formula, space group, case, theory, remark, result, experiment
CaZnSn, P63mc, at 0.5 GPa, r2SCAN meta-GGA, without LO-TO splitting, highest zone-center phonon 227 cm-1, -
ScZrPd4Ga2, "P-6m2, no. 187", -, HSE06 hybrid DFT, doubtful: it includes the strain energy of another functional's geometry, formation energy -1.0 eV/atom, -
ordered Mg0.5Zn0.5O, "R3m, no. 160", -3% uniaxial deformation along [11-20], r2SCAN meta-GGA, -, lattice constant a 3.241 Å; lattice constant c 15.80 Å; density 4.319 g/cm³; mean distance to the nearest neighbour 1.960 Å; shortest distance from Zn to its first shell of neighbours 1.971 Å; longest distance from Zn to its first shell of neighbours 1.980 Å, -
Cd5Se3Te2, R3m, -, HSE06 hybrid DFT, -, computed smallest direct gap 0.985 eV, "CdSe0.6Te0.4 (hexagonal, P63mc): band gap 1.55 eV (film, optical absorption)"
SiBr2Cl, "C2/m, no. 12", -, MACE-MPA-0+D3(BJ) (machine-learned potential), without LO-TO splitting, highest zone-center phonon 591 cm-1, -
NaAg2BiBr3Cl3, "P1, no. 1", -, r2SCAN meta-GGA, -, mean distance from Cl to its 4 nearest neighbours 2.822 Å, -
NiAu2CuSn2, "Immm, no. 71", P = 4 GPa, DFT (PBEsol), -, density of states within about 0.2 eV of the Fermi level 0.408 states/eV per atom, -
Ni3N, P-6m2, -, r2SCAN meta-GGA, -, volume 10 Å³/atom, -